DFT results

With LDA (VWN), we obtain for a two-dimensional crystal of IrRuCl6 a density of states within about 0.2 eV of the Fermi level of 0.892 states/eV per atom, a spin polarisation near the Fermi level of -84.47 % and a largest spin moment on one atom of 0.584 μB. With GGA-PBEsol, we obtain for B3 magnesium telluride (at p = 3 GPa) a volume of 31.1 Å³ per atom. Experimentally, MgTe (P63mc) at ambient pressure has a volume of 33.00 Å³/atom (diffraction).